Relaxed structures from a DFT study of Ca on Be's site in BeO (P63mc)

They can include metastable forms and reference structures, such as a clean host or a free molecule. Learned potentials proposed many of the starting structures, and made any amorphous part.

A periodic cell (Be51CaO52), relaxed in r2SCAN:
104
Lattice="6.7271 6.991 0 -2.6908 9.3213 0 4.0363 2.3303 8.741" pbc="T T T"
Be 2.74 10.876 0.006
Be 1.319 13.159 0.006
Be 4.008 13.245 0.005
O -0.003 6.209 1.65
O 1.339 8.544 1.649
O 4.043 8.541 1.647
O -1.349 8.555 1.645
O 5.392 10.874 1.648
O 1.336 3.873 1.653
O 4.025 3.869 1.661
O 2.694 6.214 1.657
O 5.369 6.222 1.654
O -0.01 10.862 1.653
O 2.704 10.876 1.658
O 4.025 13.215 1.657
O 6.723 8.543 2.027
Be 2.683 3.097 2.195
Be 1.343 5.438 2.182
Be 4.028 5.425 2.196
Be -0.002 7.764 2.185
Be 2.686 7.769 2.184
Be 1.351 10.092 2.182
Be 4.048 10.094 2.185
Be 2.685 12.428 2.196
Be 5.379 12.433 2.184
Be 4.031 14.769 2.181
Be 5.352 7.755 2.291
Be -1.327 10.079 2.293
Be 6.723 10.123 2.291
O 1.344 5.442 3.821
O -0.002 7.76 3.833
O 2.683 7.774 3.828
O 1.349 10.091 3.821
O 4.044 10.092 3.832
O 5.38 12.431 3.827
O 4.037 14.764 3.824
O 2.688 3.102 3.857
O 4.031 5.421 3.853
O 5.339 7.747 3.906
O 8.104 7.738 3.906
O 6.72 10.141 3.906
O 2.683 12.428 3.852
Be 1.34 3.903 4.382
Be 4.031 3.877 4.406
Be 2.678 6.223 4.354
Be 5.384 6.204 4.381
Be 1.338 8.543 4.366
Be 4.019 8.542 4.394
Be 6.725 8.545 4.369
Be 0.012 10.858 4.382
Be 2.692 10.857 4.352
Be 5.368 10.889 4.394
Be 4.044 13.213 4.351
Be 6.728 13.204 4.366
Be 5.386 15.516 4.395
O 2.667 6.24 5.982
O 5.411 6.22 6.001
O 1.332 8.549 6.016
O 4.029 8.537 6.032
O 9.414 8.513 6.001
O 6.731 8.551 6.027
O 2.69 10.836 5.981
O 5.362 10.881 6.032
O 8.048 10.898 6.002
O 4.068 13.211 5.979
O 6.736 13.207 6.015
O 5.379 15.513 6.033
O 4.035 3.88 6.126
Be 4.034 5.543 6.514
Be 9.324 10.044 6.519
Be 1.339 10.099 6.545
Be 2.786 12.369 6.504
Be 8.08 12.436 6.545
Be 4.035 14.742 6.55
Be 8.059 7.744 6.555
Be 2.673 7.787 6.557
Be 5.393 7.777 6.555
Be 4.035 10.082 6.561
Be 6.708 10.102 6.555
Be 5.404 12.431 6.556
Be 6.726 14.754 6.559
O 4.033 5.827 8.08
O 9.075 9.9 8.084
O 3.037 12.226 8.071
O 6.696 5.393 8.209
O 8.021 7.678 8.211
O 2.637 7.849 8.209
O 5.421 7.819 8.208
O 4.062 10.031 8.207
O 6.656 10.102 8.206
O 5.482 12.429 8.21
O 8.118 12.423 8.205
O 6.726 14.757 8.213
O 8.053 17.131 8.206
Ca 4.042 3.877 8.703
Be 5.4 6.305 8.725
Be 4.045 8.531 8.737
Be 9.32 8.475 8.727
Be 6.728 8.557 8.738
Be 2.763 10.805 8.722
Be 7.977 10.845 8.724
Be 5.365 10.867 8.737
Be 4.14 13.154 8.726
Be 9.405 13.316 8.726

A periodic cell (Be51CaO52, charge +2), relaxed in r2SCAN with forces of up to 0.23 eV/Å left:
104
Lattice="6.7271 6.991 0 -2.6908 9.3213 0 4.0363 2.3303 8.741" pbc="T T T"
Be 1.517 3.877 0.02
Be 0.051 6.112 0.005
Be 1.299 8.556 0.016
Be 1.414 13.24 0.03
Be 3.98 13.163 0.003
Be 5.085 10.99 0.132
Be -1.308 7.928 0.21
Ca 0.1 0.702 0.274
O 1.339 3.893 1.64
O -0.004 6.227 1.64
O 2.678 6.225 1.639
O 5.371 6.266 1.625
O -1.355 8.556 1.642
O -0.037 10.889 1.62
O 2.678 10.881 1.641
O 5.37 10.876 1.649
O 4.04 13.223 1.639
O 4.053 3.906 1.671
O 1.325 8.562 1.661
O 4.021 8.55 1.667
O 6.712 8.588 2.068
Be 2.681 3.13 2.193
Be 1.356 5.446 2.195
Be 4.015 5.462 2.193
Be 0.041 7.768 2.237
Be 2.674 7.774 2.198
Be 1.338 10.105 2.193
Be 4.008 10.085 2.22
Be 2.683 12.429 2.193
Be 5.395 12.444 2.203
Be 3.986 14.766 2.22
Be 6.728 10.139 2.272
Be 5.31 7.82 2.352
Be -1.302 10.172 2.379
O 2.665 3.103 3.81
O 1.359 5.458 3.832
O 4.035 5.454 3.822
O 0.008 7.773 3.843
O 1.352 10.112 3.836
O 2.699 12.439 3.824
O 5.401 12.441 3.807
O 4.039 14.792 3.807
O 2.68 7.775 3.852
O 5.329 7.766 3.935
O 8.112 7.76 3.93
O 4.027 10.107 3.852
O 6.711 10.166 3.902
Be 4 3.887 4.293
Be 4.076 13.233 4.299
Be 1.329 3.913 4.378
Be 2.696 6.225 4.372
Be 5.384 6.217 4.38
Be 1.35 8.556 4.381
Be 4.005 8.557 4.418
Be 6.713 8.578 4.38
Be 0.021 10.884 4.399
Be 2.692 10.886 4.359
Be 5.37 10.9 4.395
Be 6.743 13.209 4.375
Be 5.399 15.532 4.396
O 3.977 3.866 5.91
O 4.117 13.246 5.894
O 5.417 6.198 6.002
O 9.426 8.528 6.016
O 1.368 8.555 6.038
O 6.717 8.555 6.033
O 5.352 10.892 6.034
O 8.032 10.902 5.997
O 6.752 13.214 6.023
O 5.415 15.539 6.014
O 2.733 6.198 6.067
O 4.02 8.556 6.055
O 2.69 10.937 6.051
Be 2.711 12.546 6.265
Be 4.09 5.381 6.42
Be 5.383 7.758 6.528
Be 8.057 7.765 6.524
Be 1.351 10.117 6.527
Be 4.026 10.116 6.549
Be 9.324 10.08 6.492
Be 5.391 12.441 6.513
Be 8.08 12.421 6.545
Be 4.1 14.779 6.53
Be 6.744 14.762 6.541
Be 2.7 7.758 6.551
Be 6.696 10.109 6.554
O 2.808 13.194 7.8
O 4.54 5.02 8.057
O 9.078 9.949 8.063
O 6.898 5.551 8.22
O 2.685 7.733 8.233
O 5.36 7.699 8.194
O 7.994 7.721 8.187
O 4.02 10.046 8.216
O 6.615 10.102 8.215
O 5.332 12.441 8.19
O 8.053 12.413 8.218
O 6.75 14.745 8.21
O 8.062 17.092 8.232
Be 6.677 8.55 8.728
Be 9.189 8.476 8.698
Be 7.971 10.84 8.737
Be 6.683 13.192 8.736
Be 4.173 13.387 8.734

A periodic cell (Be51CaO52, charge -2), relaxed in r2SCAN with forces of up to 0.20 eV/Å left:
104
Lattice="6.7271 6.991 0 -2.6908 9.3213 0 4.0363 2.3303 8.741" pbc="T T T"
Be 4.01 13.216 0.001
O 1.345 3.88 1.637
O 4.032 3.875 1.649
O -0.002 6.205 1.643
O 2.688 6.223 1.636
O 1.329 8.546 1.64
O 4.027 8.549 1.644
O 2.709 10.874 1.649
O 5.401 10.872 1.633
O 5.367 6.22 1.662
O -1.342 8.541 1.661
O 0.01 10.873 1.658
O 4.029 13.192 1.667
O 6.727 8.536 1.947
Be 2.69 3.101 2.192
Be 1.345 5.438 2.175
Be 4.028 5.441 2.174
Be -0.002 7.763 2.189
Be 2.681 7.779 2.176
Be 1.353 10.094 2.184
Be 4.055 10.093 2.169
Be 2.69 12.425 2.197
Be 5.381 12.425 2.186
Be 4.031 14.756 2.177
Be 5.362 7.765 2.253
Be -1.334 10.081 2.253
Be 6.734 10.105 2.251
O 2.692 3.11 3.831
O 1.348 5.449 3.805
O 4.029 5.468 3.795
O -0.006 7.759 3.824
O 2.684 7.788 3.808
O 1.351 10.095 3.806
O 4.064 10.09 3.799
O 2.682 12.429 3.829
O 5.387 12.424 3.819
O 4.032 14.761 3.815
O 8.085 7.735 3.863
O 5.352 7.764 3.873
O 6.732 10.129 3.872
Be 2.676 6.241 4.345
Be 2.707 10.854 4.344
Be 1.356 3.897 4.413
Be 4.032 3.928 4.378
Be 5.389 6.219 4.361
Be 4.025 8.547 4.378
Be 1.335 8.558 4.409
Be 6.731 8.551 4.362
Be -0.002 10.854 4.366
Be 5.384 10.884 4.387
Be 4.032 13.201 4.394
Be 6.729 13.204 4.375
Be 5.381 15.515 4.387
O 9.323 8.455 5.933
O 2.786 10.773 5.914
O 4.041 4.097 5.958
O 2.664 6.274 5.962
O 5.432 6.264 5.977
O 1.327 8.496 5.992
O 4.045 8.526 6.013
O 6.723 8.56 6.012
O 5.38 10.876 6.016
O 8.023 10.927 5.986
O 4.099 13.232 5.972
O 6.733 13.207 6.005
O 5.371 15.511 6.018
Be 4.038 5.596 6.468
Be 8.048 7.736 6.531
Be 2.639 7.818 6.532
Be 5.4 7.789 6.539
Be 4.057 10.076 6.535
Be 6.755 10.126 6.537
Be 5.374 12.442 6.535
Be 8.088 12.418 6.516
Be 4.033 14.712 6.523
Be 6.749 14.771 6.532
Be 2.968 2.873 6.643
Be 2.425 12.187 6.639
Be 1.341 10.546 6.717
O 4.046 5.821 8.062
O 8.985 9.886 8.136
O 3.13 12.216 8.14
O 6.703 5.397 8.202
O 8.013 7.665 8.202
O 2.644 7.834 8.204
O 5.423 7.815 8.198
O 4.057 10.011 8.197
O 6.623 10.107 8.199
O 5.513 12.431 8.205
O 8.128 12.427 8.198
O 6.725 14.746 8.209
O 8.046 17.065 8.312
Ca 4.038 3.823 8.585
Be 5.403 6.292 8.705
Be 4.042 8.521 8.721
Be 9.316 8.474 8.735
Be 6.728 8.565 8.714
Be 2.762 10.804 8.733
Be 7.952 10.849 8.71
Be 5.346 10.874 8.715
Be 4.17 13.162 8.723
Be 6.79 13.205 8.727
Be 9.424 13.3 8.702
Be 5.359 15.486 8.728

A periodic cell (Be51CaO52, charge -1, atomic moments summing to 0.5 μB), relaxed in r2SCAN with forces of up to 0.14 eV/Å left:
104
Lattice="6.7271 6.991 0 -2.6908 9.3213 0 4.0363 2.3303 8.741" pbc="T T T"
Be 4.012 13.231 0.007
O 1.345 3.88 1.64
O 4.031 3.874 1.649
O 0 6.208 1.648
O 2.691 6.222 1.642
O 1.332 8.548 1.643
O 4.028 8.548 1.647
O 2.711 10.877 1.649
O 5.398 10.878 1.638
O 5.369 6.218 1.654
O -1.343 8.543 1.653
O 0.009 10.871 1.656
O 4.03 13.203 1.661
O 6.726 8.538 1.949
Be 2.689 3.102 2.187
Be 1.346 5.437 2.175
Be 4.028 5.438 2.178
Be 0 7.765 2.187
Be 2.68 7.777 2.179
Be 1.356 10.096 2.179
Be 4.056 10.096 2.173
Be 6.732 10.106 2.248
Be 2.688 12.429 2.191
Be 5.382 12.43 2.185
Be 4.032 14.762 2.176
Be 5.363 7.764 2.253
Be -1.335 10.083 2.252
O 2.693 3.109 3.834
O 1.347 5.445 3.815
O 4.029 5.455 3.814
O 0.002 7.765 3.833
O 2.68 7.789 3.821
O 1.352 10.099 3.81
O 4.059 10.095 3.81
O 2.682 12.432 3.831
O 5.383 12.432 3.826
O 4.035 14.76 3.82
O 8.091 7.737 3.871
O 5.35 7.761 3.877
O 6.733 10.134 3.879
Be 2.677 6.239 4.345
Be 2.705 10.861 4.336
Be 1.355 3.897 4.389
Be 4.032 3.914 4.383
Be 5.387 6.217 4.363
Be 4.027 8.548 4.379
Be 6.73 8.55 4.357
Be 1.338 8.564 4.388
Be 0.001 10.86 4.358
Be 5.384 10.887 4.383
Be 4.032 13.205 4.37
Be 6.731 13.207 4.368
Be 5.382 15.518 4.384
O 2.748 10.807 5.936
O 4.034 4.019 6.008
O 5.423 6.248 5.982
O 2.657 6.275 5.969
O 4.04 8.536 6.018
O 9.361 8.485 5.953
O 1.331 8.579 6.022
O 6.728 8.556 6.014
O 5.384 10.88 6.019
O 8.072 10.894 6
O 4.049 13.199 5.985
O 6.737 13.211 6.008
O 5.372 15.504 6.02
Be 4.033 5.579 6.48
Be 8.048 7.736 6.538
Be 2.658 7.817 6.548
Be 5.397 7.784 6.545
Be 4.055 10.079 6.544
Be 6.739 10.11 6.548
Be 5.39 12.435 6.549
Be 8.09 12.427 6.532
Be 4.026 14.724 6.536
Be 6.74 14.771 6.549
Be 2.723 2.987 6.567
Be 1.34 10.269 6.601
Be 2.66 12.298 6.563
O 4.04 5.819 8.063
O 8.987 9.88 8.118
O 3.13 12.208 8.118
O 6.702 5.391 8.201
O 8.014 7.663 8.199
O 2.641 7.84 8.206
O 5.422 7.813 8.2
O 4.061 10.011 8.196
O 6.627 10.106 8.2
O 5.512 12.433 8.205
O 8.126 12.423 8.198
O 6.729 14.753 8.209
O 8.05 17.098 8.262
Ca 4.037 3.813 8.576
Be 5.398 6.291 8.712
Be 4.046 8.52 8.729
Be 9.313 8.471 8.728
Be 6.727 8.561 8.722
Be 2.768 10.8 8.727
Be 7.951 10.848 8.726
Be 5.349 10.873 8.723
Be 4.17 13.161 8.734
Be 6.792 13.208 8.734
Be 9.421 13.301 8.713
Be 5.357 15.486 8.734

A periodic cell (Be51CaO52, charge +1, atomic moments summing to 0.9 μB), relaxed in r2SCAN with forces of up to 0.13 eV/Å left:
104
Lattice="6.7271 6.991 0 -2.6908 9.3213 0 4.0363 2.3303 8.741" pbc="T T T"
Be 1.4 3.975 0.011
Be 5.293 6.127 0.001
Be 0.003 6.208 0.005
Be 2.705 6.219 0.009
Be 1.329 8.541 0.004
Be 3.939 8.527 0.002
Be 2.735 10.879 0.01
Be 5.349 11.003 0.004
Be 1.329 13.153 0.012
Be 4 13.241 0.01
O -0.002 6.208 1.648
O -1.349 8.55 1.645
O 1.342 8.541 1.647
O 4.044 8.539 1.645
O 5.395 10.873 1.645
O 1.34 3.872 1.652
O 4.027 3.866 1.661
O 2.694 6.21 1.655
O 5.368 6.217 1.654
O -0.007 10.861 1.653
O 2.706 10.874 1.656
O 4.025 13.212 1.657
O 6.726 8.542 2.01
Be 2.69 3.094 2.201
Be 1.342 5.442 2.189
Be 4.027 5.419 2.2
Be 0.001 7.762 2.19
Be 2.683 7.766 2.189
Be 1.356 10.09 2.186
Be 4.045 10.095 2.191
Be 2.687 12.426 2.2
Be 5.378 12.437 2.191
Be 4.033 14.763 2.186
Be 5.346 7.745 2.285
Be -1.314 10.07 2.282
Be 6.725 10.133 2.29
O 1.344 5.441 3.822
O -0.002 7.759 3.832
O 2.684 7.773 3.827
O 1.349 10.091 3.821
O 4.044 10.092 3.831
O 5.38 12.428 3.829
O 4.038 14.761 3.825
O 2.691 3.103 3.86
O 4.032 5.42 3.857
O 5.346 7.749 3.9
O 8.099 7.74 3.898
O 6.722 10.134 3.902
O 2.682 12.428 3.856
Be 2.677 6.224 4.35
Be 1.344 3.904 4.377
Be 4.034 3.876 4.398
Be 5.388 6.2 4.373
Be 1.337 8.542 4.365
Be 4.018 8.544 4.389
Be 6.727 8.542 4.372
Be 0.015 10.858 4.375
Be 2.692 10.857 4.351
Be 5.367 10.888 4.391
Be 4.045 13.21 4.353
Be 6.727 13.204 4.367
Be 5.386 15.512 4.39
O 2.666 6.243 5.985
O 5.411 6.223 6
O 4.029 8.539 6.028
O 6.732 8.549 6.024
O 9.411 8.513 6
O 1.33 8.55 6.015
O 2.687 10.839 5.985
O 5.363 10.879 6.031
O 8.046 10.894 6.003
O 4.065 13.209 5.986
O 6.735 13.206 6.017
O 5.378 15.514 6.032
O 4.03 3.888 6.146
Be 4.03 5.555 6.485
Be 8.056 7.739 6.55
Be 2.669 7.796 6.547
Be 5.389 7.783 6.54
Be 9.32 10.041 6.503
Be 1.338 10.096 6.543
Be 6.704 10.098 6.543
Be 2.786 12.369 6.501
Be 8.073 12.438 6.539
Be 4.039 14.742 6.546
Be 4.035 10.083 6.555
Be 5.404 12.429 6.551
Be 6.726 14.753 6.556
O 4.041 5.874 8.079
O 9.071 9.892 8.09
O 3.021 12.228 8.085
O 6.695 5.394 8.211
O 8.019 7.68 8.21
O 5.407 7.818 8.2
O 2.641 7.855 8.204
O 4.061 10.04 8.205
O 6.662 10.085 8.201
O 5.476 12.422 8.209
O 8.124 12.418 8.206
O 6.726 14.753 8.214
O 8.051 17.128 8.207
Ca 4.029 3.91 8.68
Be 2.75 10.798 8.735
Be 4.142 13.155 8.739

A periodic cell (Be111CaO112), relaxed in r2SCAN with forces of up to 0.12 eV/Å left:
224
Lattice="-1.3454 11.6517 -4.3705 -9.4179 6.991 4.3705 9.4179 -2.3303 8.741" pbc="T T T"
O -1.345 8.555 -2.722
O -2.695 10.884 -2.721
O 0.006 10.883 -2.72
O -4.03 13.197 -2.719
Be -1.345 10.108 -2.186
Be -2.715 12.414 -2.074
O 0.001 3.51 -0.663
O -1.387 5.533 -0.534
O -2.699 7.796 -0.534
O 0.001 7.796 -0.533
O -4.04 10.098 -0.531
O -1.346 10.112 -0.528
O 1.349 10.099 -0.532
O -5.383 12.424 -0.531
O -2.728 12.407 -0.452
O -6.707 14.737 -0.534
Ca 0.002 1.556 -0.044
Be -1.363 4.004 -0.016
Be -2.712 6.256 0.006
Be 0.001 6.254 -0.003
Be -4.038 8.553 0.001
Be -1.347 8.56 0.002
Be 1.353 8.554 0.003
Be -5.378 10.876 0.003
Be -2.698 10.863 0.033
Be 0.007 10.863 0.032
Be -6.72 13.198 0
Be -4.049 13.204 0.033
Be -1.345 13.204 0.01
Be -8.046 15.496 0.006
Be -5.369 15.527 0.001
Be -9.324 17.789 -0.018
O -4.019 8.549 1.65
O -6.686 8.557 1.616
O -8.041 10.904 1.616
O 2.674 10.879 1.648
O -6.715 13.217 1.649
O -4.026 3.879 1.651
O -1.334 3.886 1.653
O 1.337 3.883 1.653
O -5.373 6.21 1.656
O -2.69 6.221 1.659
O 0.003 6.219 1.653
O 2.695 6.217 1.661
O -1.34 8.547 1.655
O 1.347 8.545 1.656
O 4.034 8.546 1.657
O -5.373 10.88 1.656
O -2.689 10.867 1.674
O -0.004 10.866 1.673
O -9.418 13.213 1.654
O -4.041 13.211 1.673
O -1.345 13.204 1.667
O -8.067 15.531 1.658
O -5.377 15.54 1.651
O 0.001 1.554 2.032
Be -2.68 3.102 2.185
Be 2.683 3.099 2.187
Be -4.025 5.433 2.189
Be -1.342 5.446 2.192
Be 1.347 5.443 2.192
Be 4.031 5.426 2.189
Be -5.348 7.766 2.183
Be -2.679 7.772 2.192
Be 0.003 7.771 2.19
Be 2.687 7.767 2.193
Be -6.72 10.101 2.172
Be -4.033 10.098 2.196
Be -1.346 10.094 2.203
Be 1.338 10.096 2.196
Be 4.007 10.1 2.183
Be -5.381 12.431 2.195
Be -2.69 12.428 2.194
Be -0.001 12.428 2.194
Be -8.057 12.458 2.183
Be -9.417 14.769 2.188
Be -6.717 14.766 2.191
Be -4.04 14.762 2.198
Be -8.064 17.086 2.188
Be 1.372 0.761 2.296
Be 0.001 3.136 2.299
O -7.721 7.565 3.706
O 6.381 9.899 3.709
O 4.044 0.779 3.84
O -2.678 3.101 3.844
O 2.683 3.097 3.845
O 5.38 3.107 3.838
O -6.666 5.353 3.835
O -4.009 5.424 3.839
O -1.339 5.441 3.845
O 1.346 5.437 3.844
O 4.02 5.41 3.84
O 5.324 7.682 3.834
O -5.277 7.758 3.835
O -2.66 7.769 3.843
O 0.003 7.765 3.842
O 2.672 7.756 3.842
O -6.742 10.088 3.832
O -4.035 10.1 3.845
O -1.351 10.097 3.849
O 1.318 10.096 3.845
O 3.937 10.09 3.835
O -5.38 12.428 3.844
O -2.69 12.428 3.844
O 0 12.428 3.844
O -8.029 12.522 3.837
O -6.711 14.784 3.841
O -4.04 14.758 3.84
O 1.384 0.754 3.918
O 0.002 3.149 3.922
Be 4.036 -0.774 4.371
Be 2.706 1.551 4.404
Be 5.384 1.556 4.371
Be -1.351 3.897 4.406
Be 1.354 3.895 4.406
Be 4.029 3.87 4.375
Be -5.347 6.195 4.366
Be -2.676 6.215 4.375
Be 0.004 6.215 4.379
Be 2.686 6.206 4.375
Be 5.36 6.172 4.375
Be -6.613 8.501 4.354
Be -3.99 8.547 4.379
Be -1.332 8.545 4.38
Be 1.337 8.542 4.378
Be 4.008 8.527 4.365
Be 6.636 8.469 4.353
Be 5.272 10.834 4.354
Be -5.384 10.873 4.374
Be -2.693 10.877 4.377
Be -0.012 10.876 4.377
Be 2.648 10.875 4.378
Be -8.052 10.993 4.355
Be -6.703 13.244 4.379
Be -4.035 13.201 4.373
Be -1.344 13.202 4.374
Be 1.347 13.202 4.373
Be -5.375 15.548 4.375
Be -2.689 15.521 4.359
O 6.69 -0.762 5.987
O 2.697 1.557 6.044
O 5.377 1.558 6.025
O -1.352 3.893 6.049
O 1.355 3.891 6.048
O 4.036 3.882 6.026
O 6.717 3.899 6.017
O -5.376 6.213 6.02
O -2.684 6.216 6.028
O 0.003 6.215 6.033
O 2.689 6.212 6.028
O 5.377 6.211 6.025
O -6.731 8.535 6.022
O -4.028 8.546 6.028
O -1.338 8.544 6.03
O 1.343 8.543 6.029
O 4.035 8.543 6.018
O -5.39 10.865 6.023
O -2.694 10.871 6.026
O -0.002 10.873 6.025
O 2.687 10.871 6.027
O -4.043 13.187 6.02
O -1.344 13.195 6.026
O 1.354 13.187 6.019
O -2.698 15.496 5.988
Be 6.724 0.782 6.543
Be -1.344 14.751 6.543
Be 4.036 0.778 6.564
Be 0.001 3.106 6.56
Be 2.697 3.108 6.569
Be 5.381 3.111 6.558
Be 8.058 3.137 6.553
Be -4.031 5.438 6.555
Be -1.34 5.444 6.575
Be 1.345 5.442 6.574
Be 4.036 5.434 6.558
Be 6.724 5.449 6.557
Be -5.373 7.765 6.559
Be -2.686 7.77 6.557
Be 0.002 7.764 6.569
Be 2.692 7.768 6.553
Be 5.376 7.765 6.559
Be -4.038 10.096 6.559
Be -1.346 10.1 6.557
Be 1.342 10.099 6.559
Be 4.032 10.093 6.559
Be -2.692 12.422 6.557
Be 0.003 12.423 6.558
Be 2.7 12.419 6.557
Be -4.051 14.732 6.553
O 4.036 0.777 8.212
O 6.745 0.77 8.203
O 0.002 3.1 8.202
O 2.698 3.104 8.21
O 5.38 3.11 8.211
O -4.036 5.442 8.202
O -1.339 5.443 8.231
O 1.342 5.442 8.231
O 4.041 5.433 8.204
O -2.693 7.775 8.198
O 0.002 7.764 8.227
O 2.698 7.772 8.196
O -1.346 10.105 8.202
O 1.345 10.103 8.204
O -2.69 12.425 8.207
O 0.003 12.425 8.21
O -1.344 14.776 8.202
Be 5.385 1.553 8.742
Be 1.348 3.869 8.729
Be 4.037 3.882 8.745
Be -2.701 6.226 8.728
Be 2.706 6.221 8.727
Be -1.355 8.556 8.727
Be 1.359 8.553 8.727
Be -2.692 10.877 8.74
Be -0.001 10.875 8.741
Be -1.344 13.206 8.739
Be 0.002 6.217 8.783
O 1.357 3.843 10.358
O -1.373 8.575 10.357
O 0.002 6.215 10.498
Be 2.71 3.079 10.924
Be -1.443 5.381 10.881
Be 1.447 5.38 10.879
Be 0.001 7.884 10.88

A periodic cell (Be111CaO112, charge -2), relaxed in r2SCAN:
224
Lattice="-1.3454 11.6517 -4.3705 -9.4179 6.991 4.3705 9.4179 -2.3303 8.741" pbc="T T T"
O -1.348 8.533 -2.696
O -2.705 10.874 -2.694
O 0.014 10.873 -2.693
O -4.049 13.207 -2.703
Be -1.347 10.099 -2.192
Be -2.715 12.416 -2.101
O -0.001 3.513 -0.671
O -1.389 5.537 -0.536
O -2.704 7.796 -0.528
O 0.001 7.796 -0.528
O -4.047 10.098 -0.527
O -1.349 10.11 -0.524
O 1.35 10.1 -0.528
O -5.384 12.425 -0.532
O -2.726 12.411 -0.466
O -6.7 14.737 -0.539
Ca 0.002 1.499 -0.138
Be -1.362 3.99 -0.029
Be 0 6.249 -0.009
Be -2.714 6.255 0.005
Be -4.05 8.552 0.008
Be -1.35 8.561 0
Be 1.352 8.556 0.003
Be -5.388 10.873 0.007
Be -2.702 10.867 0.025
Be 0.004 10.866 0.025
Be -6.718 13.203 -0.004
Be -4.048 13.204 0.023
Be -1.346 13.202 0.001
Be -8.05 15.493 -0.002
Be -9.32 17.793 -0.001
O -4.027 3.883 1.648
O -1.337 3.887 1.648
O 1.336 3.883 1.648
O 0.003 6.217 1.649
O 4.009 8.542 1.65
O -6.639 8.597 1.611
O -4.005 8.552 1.648
O 2.656 10.881 1.645
O -8.025 10.952 1.605
O -6.709 13.233 1.645
O -5.378 15.547 1.642
O -5.353 6.209 1.651
O -2.683 6.221 1.657
O 2.688 6.214 1.657
O -1.338 8.547 1.653
O 1.338 8.544 1.654
O -5.364 10.899 1.653
O -2.689 10.871 1.667
O -0.011 10.868 1.665
O -9.418 13.22 1.653
O -4.039 13.216 1.661
O -1.347 13.207 1.656
O -8.067 15.53 1.66
O 0 1.542 1.982
Be -2.685 3.104 2.181
Be 2.683 3.099 2.183
Be -4.026 5.44 2.183
Be -1.341 5.441 2.185
Be 1.345 5.437 2.186
Be 4.031 5.421 2.183
Be -5.389 7.784 2.176
Be -2.683 7.774 2.188
Be 0 7.769 2.186
Be 2.685 7.771 2.187
Be -6.728 10.079 2.159
Be -4.039 10.099 2.189
Be -1.35 10.099 2.197
Be 1.336 10.101 2.19
Be 4.043 10.115 2.175
Be -5.379 12.435 2.189
Be -2.69 12.434 2.193
Be -0.005 12.432 2.194
Be -8.05 12.468 2.178
Be -9.419 14.767 2.19
Be -6.716 14.773 2.188
Be -4.043 14.765 2.188
Be -8.063 17.086 2.192
Be 1.369 0.763 2.271
Be -0.001 3.116 2.262
O 4.044 0.777 3.84
O -2.677 3.104 3.841
O 2.679 3.098 3.843
O 5.372 3.105 3.834
O -6.654 5.339 3.836
O -4.003 5.425 3.834
O -1.337 5.44 3.837
O 1.341 5.435 3.838
O 4.012 5.405 3.836
O -7.626 7.562 3.773
O 5.312 7.667 3.834
O -5.239 7.762 3.836
O -2.649 7.769 3.838
O 0.003 7.766 3.835
O 2.666 7.753 3.835
O 6.283 9.893 3.773
O -6.736 10.101 3.834
O -4.034 10.104 3.839
O -1.355 10.101 3.841
O 1.305 10.095 3.836
O 3.896 10.091 3.834
O -5.385 12.432 3.836
O -2.699 12.43 3.832
O 0.004 12.428 3.832
O -8.031 12.526 3.835
O -6.718 14.785 3.838
O -4.058 14.752 3.812
O 1.379 0.757 3.905
O -0.001 3.141 3.9
Be -8.058 10.98 4.342
Be 4.043 -0.775 4.377
Be 2.704 1.548 4.395
Be 5.388 1.553 4.374
Be -4.024 3.88 4.366
Be -1.347 3.895 4.397
Be 1.348 3.891 4.397
Be 4.026 3.87 4.371
Be -5.35 6.204 4.356
Be -2.675 6.217 4.372
Be 0.003 6.215 4.375
Be 2.684 6.206 4.371
Be 5.36 6.17 4.37
Be -6.582 8.512 4.354
Be -3.977 8.549 4.374
Be 1.339 8.545 4.37
Be 4.011 8.533 4.354
Be 6.631 8.472 4.369
Be -1.331 8.55 4.373
Be 5.238 10.844 4.353
Be -5.388 10.876 4.365
Be -2.697 10.887 4.376
Be -0.017 10.883 4.376
Be 2.634 10.877 4.371
Be -6.705 13.244 4.376
Be -4.036 13.204 4.37
Be -1.346 13.214 4.42
Be -2.701 15.518 4.357
Be -5.375 15.551 4.374
O -2.792 15.43 5.933
O 6.637 -0.723 5.98
O 2.69 1.557 6.031
O 5.363 1.577 6.021
O -1.352 3.895 6.035
O 1.351 3.891 6.035
O 4.031 3.888 6.016
O 6.706 3.908 6.016
O -5.376 6.216 6.019
O -2.685 6.219 6.019
O 0.002 6.22 6.02
O 2.688 6.214 6.019
O 5.372 6.21 6.028
O -6.714 8.544 6.038
O -4.024 8.545 6.026
O -1.343 8.547 6.014
O 1.35 8.545 6.012
O 4.035 8.544 6.016
O -5.394 10.862 6.018
O -2.706 10.854 6.018
O 0.005 10.856 6.017
O 2.684 10.868 6.023
O -1.347 13.108 6.004
O -4.062 13.167 6.011
O 1.368 13.167 6.01
Be 6.727 0.759 6.528
Be 8.048 3.147 6.548
Be 0.003 7.78 6.549
Be -1.348 10.108 6.545
Be -2.669 12.438 6.543
Be -0.025 12.439 6.544
Be -4.067 14.725 6.541
Be 4.037 0.777 6.555
Be -0.001 3.107 6.565
Be 2.697 3.107 6.559
Be 5.375 3.113 6.554
Be -4.03 5.444 6.557
Be -1.341 5.448 6.579
Be 1.344 5.444 6.579
Be 4.03 5.437 6.562
Be 6.718 5.448 6.562
Be -5.37 7.767 6.559
Be -2.684 7.77 6.558
Be 2.692 7.767 6.553
Be 5.371 7.764 6.562
Be -4.038 10.095 6.554
Be 1.34 10.101 6.552
Be 4.027 10.094 6.556
Be 2.696 12.416 6.55
Be -1.346 15.195 6.73
O 4.034 0.778 8.205
O 6.735 0.782 8.203
O 0 3.102 8.189
O 2.711 3.098 8.183
O 5.382 3.115 8.207
O -4.039 5.44 8.195
O -1.341 5.448 8.211
O 1.34 5.446 8.212
O 4.04 5.431 8.199
O -2.69 7.783 8.189
O 0.001 7.811 8.173
O 2.693 7.779 8.187
O -1.35 10.117 8.191
O 1.35 10.114 8.195
O -2.704 12.41 8.21
O 0.009 12.412 8.213
O -1.345 14.703 8.312
Be 2.69 1.554 8.739
Be 5.385 1.556 8.734
Be 1.356 3.866 8.729
Be 4.033 3.886 8.745
Be -1.357 8.568 8.719
Be 1.36 8.564 8.72
Be -2.699 10.878 8.733
Be 0 10.878 8.734
Be -1.348 13.178 8.742
Be -2.688 6.223 8.775
Be 2.689 6.217 8.775
Be 0 6.265 8.762
O 1.448 3.778 10.305
O -0.001 6.428 10.349
O -1.393 8.623 10.345
Be -0.001 7.93 10.846
Be 2.722 3.071 10.911
Be -1.065 5.192 11.031
Be 1.067 5.192 11.031
